Simulation summary

r²SCAN predicts that Hf₃Nb₃C₄ (P3m1) has an average volume per atom of 14.1 Å³/atom.
GGA-PBEsol predicts that rocksalt lead(II) telluride (under biaxial strain of +1% in the (001) plane, other dimensions fixed) (remark: doubtful) has an average high-frequency dielectric constant of 29.30 and a n∞ (orientational average) of 5.413. As measured, unstrained PbTe (Fm-3m) has an electronic permittivity of 32.8 and a refractive index of 5.67 (n_infinity, electronic long-wavelength limit).
rigid-ion Morse (force field) gives orthorhombic perovskite barium titanium oxide (remark: doubtful) an average volume per atom of 12.8 Å³/atom. Experiment gives it a volume of 12.87 Å³/atom (diffraction).
GGA-PBE gives CuFeH₄ (Cmmm) a N(E) within ~0.2 eV of EF of 0.430 states/eV per atom, a spin polarization around the Fermi energy of -63.34 % and a maximum spin magnetic moment on a single atom of 1.808 Bohr magnetons.